HfAs2S2 (space group R-3m), temperature: 300 by Boltzmann equation in r2SCAN+rVV10 (remark: without scattering by electrons) => mean lattice thermal conductivity at 300 K by the Boltzmann equation in r2SCAN 19.08 W/(m K), lattice thermal conductivity in its worst direction at 300 K by the Boltzmann equation in r2SCAN 0.80 W/(m K), ratio of the lattice thermal conductivity in r2SCAN with dispersion forces at 300 K in the best direction to that in the worst 35.1
2H-AuAlO2, temperature: 300, grain: 20 by Boltzmann equation in r2SCAN => mean lattice thermal conductivity at 300 K by the Boltzmann equation in r2SCAN 38.19 W/(m K), lattice thermal conductivity in its worst direction at 300 K by the Boltzmann equation in r2SCAN 35.19 W/(m K), ratio of the best direction's lattice thermal conductivity to the worst's at 300 K by the Boltzmann equation in r2SCAN 1.13, mean width of the phonons, as a share of their frequency, at 300 K by the Boltzmann equation in r2SCAN 0.79 %, share of the lattice thermal conductivity that is tunnelling between modes at 300 K by the Boltzmann equation in r2SCAN 0.57 %, mean lattice thermal conductivity in r2SCAN at 300 K in grains of 20 nm 12.3 W/(m K)
TlIn3S3 (space group Pnnm), temperature: 300 by Boltzmann equation in r2SCAN+rVV10 => mean lattice thermal conductivity at 300 K by the Boltzmann equation in r2SCAN 1.12 W/(m K), mean width of the phonons, as a share of their frequency, at 300 K by the Boltzmann equation in r2SCAN 2.70 %, share of the lattice thermal conductivity that is tunnelling between modes at 300 K by the Boltzmann equation in r2SCAN 11.00 %
mercuric sulfide (space group C2/c), temperature: 300 by Boltzmann equation in r2SCAN+rVV10 => mean lattice thermal conductivity at 300 K by the Boltzmann equation in r2SCAN 1.11 W/(m K), lattice thermal conductivity in its worst direction at 300 K by the Boltzmann equation in r2SCAN 0.85 W/(m K), ratio of the best direction's lattice thermal conductivity to the worst's at 300 K by the Boltzmann equation in r2SCAN 1.76, mean width of the phonons, as a share of their frequency, at 300 K by the Boltzmann equation in r2SCAN 4.03 %, share of the lattice thermal conductivity that is tunnelling between modes at 300 K by the Boltzmann equation in r2SCAN 10.48 %
GeNb2Te4 (space group P21/c), temperature: 300 by Boltzmann equation in r2SCAN+rVV10 => mean lattice thermal conductivity at 300 K by the Boltzmann equation in r2SCAN 9.27 W/(m K), lattice thermal conductivity in its worst direction at 300 K by the Boltzmann equation in r2SCAN 1.33 W/(m K), ratio of the lattice thermal conductivity in r2SCAN with dispersion forces at 300 K in the best direction to that in the worst 10.2, mean width of the phonons, as a share of their frequency, in r2SCAN with dispersion forces at 300 K 0.8 %, share of the lattice thermal conductivity that is tunnelling between modes at 300 K by the Boltzmann equation in r2SCAN 1.00 %
wurtzite aluminum antimonide (space group P63mc), temperature: 300 by Boltzmann equation in r2SCAN+rVV10 => mean lattice thermal conductivity at 300 K by the Boltzmann equation in r2SCAN 45.65 W/(m K), lattice thermal conductivity in its worst direction at 300 K by the Boltzmann equation in r2SCAN 44.30 W/(m K), ratio of the best direction's lattice thermal conductivity to the worst's at 300 K by the Boltzmann equation in r2SCAN 1.05, mean width of the phonons, as a share of their frequency, in r2SCAN with dispersion forces at 300 K 0.2 %, share of the lattice thermal conductivity that is tunnelling between modes at 300 K by the Boltzmann equation in r2SCAN 0.04 %; vs experimental value: AlSb (F-43m): thermal conductivity 56 W/(m K) (300 K)
Tl2InGaTe4 (space group I-42m), temperature: 300 by Boltzmann equation in r2SCAN+rVV10 => mean lattice thermal conductivity at 300 K by the Boltzmann equation in r2SCAN 0.45 W/(m K), lattice thermal conductivity in its worst direction at 300 K by the Boltzmann equation in r2SCAN 0.27 W/(m K), ratio of the best direction's lattice thermal conductivity to the worst's at 300 K by the Boltzmann equation in r2SCAN 2.93, mean width of the phonons, as a share of their frequency, at 300 K by the Boltzmann equation in r2SCAN 6.84 %, share of the lattice thermal conductivity that is tunnelling between modes at 300 K by the Boltzmann equation in r2SCAN 16.42 %
thortveitite (scandium disilicate), temperature: 300 by Boltzmann equation in r2SCAN => mean lattice thermal conductivity at 300 K by the Boltzmann equation in r2SCAN 9.76 W/(m K), lattice thermal conductivity in its worst direction at 300 K by the Boltzmann equation in r2SCAN 8.55 W/(m K), ratio of the best direction's lattice thermal conductivity to the worst's at 300 K by the Boltzmann equation in r2SCAN 1.26, mean width of the phonons, as a share of their frequency, at 300 K by the Boltzmann equation in r2SCAN 1.77 %, share of the lattice thermal conductivity that is tunnelling between modes at 300 K by the Boltzmann equation in r2SCAN 4.25 %; vs experimental value: thermal conductivity 9.3 W/(m K) (polycrystal, 295 K, steady-state thermoreflectance)
magnesium polonide (space group R-3m), temperature: 300 by Boltzmann equation in r2SCAN+rVV10 => mean lattice thermal conductivity at 300 K by the Boltzmann equation in r2SCAN 1.67 W/(m K), lattice thermal conductivity in its worst direction at 300 K by the Boltzmann equation in r2SCAN 1.57 W/(m K), ratio of the best direction's lattice thermal conductivity to the worst's at 300 K by the Boltzmann equation in r2SCAN 1.18, mean width of the phonons, as a share of their frequency, at 300 K by the Boltzmann equation in r2SCAN 7.49 %, share of the lattice thermal conductivity that is tunnelling between modes at 300 K by the Boltzmann equation in r2SCAN 10.38 %
SrBi4Si3O13 (space group P63), temperature: 300 by Boltzmann equation in r2SCAN => mean lattice thermal conductivity at 300 K by the Boltzmann equation in r2SCAN 0.93 W/(m K), lattice thermal conductivity in its worst direction at 300 K by the Boltzmann equation in r2SCAN 0.81 W/(m K), ratio of the best direction's lattice thermal conductivity to the worst's at 300 K by the Boltzmann equation in r2SCAN 1.24, mean width of the phonons, as a share of their frequency, in r2SCAN at 300 K 7.7 %, share of the lattice thermal conductivity that is tunnelling between modes in r2SCAN at 300 K 67 %
Na2ZnSn4Ge (space group Cc), temperature: 300 by Boltzmann equation in r2SCAN => mean lattice thermal conductivity at 300 K by the Boltzmann equation in r2SCAN 0.99 W/(m K), lattice thermal conductivity in its worst direction at 300 K by the Boltzmann equation in r2SCAN 0.93 W/(m K), ratio of the best direction's lattice thermal conductivity to the worst's at 300 K by the Boltzmann equation in r2SCAN 1.13, mean width of the phonons, as a share of their frequency, at 300 K by the Boltzmann equation in r2SCAN 3.20 %, share of the lattice thermal conductivity that is tunnelling between modes at 300 K by the Boltzmann equation in r2SCAN 16.00 %
Au3TaTe4 (space group P-43m), temperature: 300 by Boltzmann equation in r2SCAN+rVV10 => mean lattice thermal conductivity at 300 K by the Boltzmann equation in r2SCAN 1.82 W/(m K), lattice thermal conductivity in its worst direction at 300 K by the Boltzmann equation in r2SCAN 1.82 W/(m K), ratio of the best direction's lattice thermal conductivity to the worst's at 300 K by the Boltzmann equation in r2SCAN 1.00, mean width of the phonons, as a share of their frequency, at 300 K by the Boltzmann equation in r2SCAN 3.05 %, share of the lattice thermal conductivity that is tunnelling between modes at 300 K by the Boltzmann equation in r2SCAN 2.70 %
LiAgCdSnSe2S2 (space group C2), temperature: 300 by Boltzmann equation in r2SCAN => mean lattice thermal conductivity at 300 K by the Boltzmann equation in r2SCAN 1.69 W/(m K), lattice thermal conductivity in its worst direction at 300 K by the Boltzmann equation in r2SCAN 1.54 W/(m K), ratio of the best direction's lattice thermal conductivity to the worst's at 300 K by the Boltzmann equation in r2SCAN 1.23, mean width of the phonons, as a share of their frequency, in r2SCAN at 300 K 3.2 %, share of the lattice thermal conductivity that is tunnelling between modes at 300 K by the Boltzmann equation in r2SCAN 5.24 %
ordered HgAs1.5P0.5 (space group P21), temperature: 300 by Boltzmann equation in r2SCAN => mean lattice thermal conductivity at 300 K by the Boltzmann equation in r2SCAN 0.73 W/(m K), lattice thermal conductivity in its worst direction at 300 K by the Boltzmann equation in r2SCAN 0.57 W/(m K), ratio of the best direction's lattice thermal conductivity to the worst's at 300 K by the Boltzmann equation in r2SCAN 1.63, mean width of the phonons, as a share of their frequency, at 300 K by the Boltzmann equation in r2SCAN 2.99 %, share of the lattice thermal conductivity that is tunnelling between modes at 300 K by the Boltzmann equation in r2SCAN 8.59 %
ZrSn3O8 (space group Pmmm), temperature: 300, grain: 1000 by Boltzmann equation in r2SCAN => mean lattice thermal conductivity at 300 K by the Boltzmann equation in r2SCAN 31.95 W/(m K), lattice thermal conductivity in its worst direction at 300 K by the Boltzmann equation in r2SCAN 26.31 W/(m K), ratio of the best direction's lattice thermal conductivity to the worst's at 300 K by the Boltzmann equation in r2SCAN 1.61, mean width of the phonons, as a share of their frequency, at 300 K by the Boltzmann equation in r2SCAN 1.00 %, share of the lattice thermal conductivity that is tunnelling between modes at 300 K by the Boltzmann equation in r2SCAN 1.00 %, mean lattice thermal conductivity in grains of 1000 nm at 300 K by the Boltzmann equation in r2SCAN 27.01 W/(m K)
Cs4Cd2GeSiTe8 (space group Pca21), temperature: 300 by Boltzmann equation in r2SCAN+rVV10 => mean lattice thermal conductivity at 300 K by the Boltzmann equation in r2SCAN 0.23 W/(m K), mean width of the phonons, as a share of their frequency, in r2SCAN with dispersion forces at 300 K 5.9 %, share of the lattice thermal conductivity that is tunnelling between modes in r2SCAN with dispersion forces at 300 K 64 %